Simulation summary

formula & symmetry & observed & theory & result \\
\hline
wurtzite AlP & P63mc & AlP (F-43m): band gap = 2.45 eV (300 K, indirect absorption edge); AlP (phase not stated): smallest direct gap = 3.62 eV (77 K) & QSGW with the vertex & quasiparticle band gap from QSGW including vertex corrections 3.04 eV; lowest direct QP bandgap (QSGW incl. vertex correction) 3.56 eV \\
ordered Hf0.5Zr0.5Cl4 & #5 & - & r²SCAN+rVV10 & modulus of rigidity 10 GPa; Young's modulus 26 GPa \\
Ti2Ta & #191 & - & r²SCAN+rVV10 & magnetic moment 0.00 Bohr magnetons per atom \\
LiAlGe2As4 & I-4 & - & r²SCAN+rVV10 & ΔEf -0.30 eV/atom \\
FeNiGe2P6 & #5 & - & r²SCAN & magnetic moment 0.00 Bohr magnetons per atom \\
ScTeSe & #2 & - & r²SCAN & cell volume per atom 26.2 Å³/atom \\
ordered MgSnAs1.5P0.5 & #5 & - & r²SCAN+rVV10 & density 4.21 g/cc; formation energy ΔEcp relative to the most competing phases 2 meV per atom; E_coh 3.31 eV/atom \\
Li16Cu32GaGe3Si12 & #107 & - & r²SCAN & calculated band gap 0.00 eV \\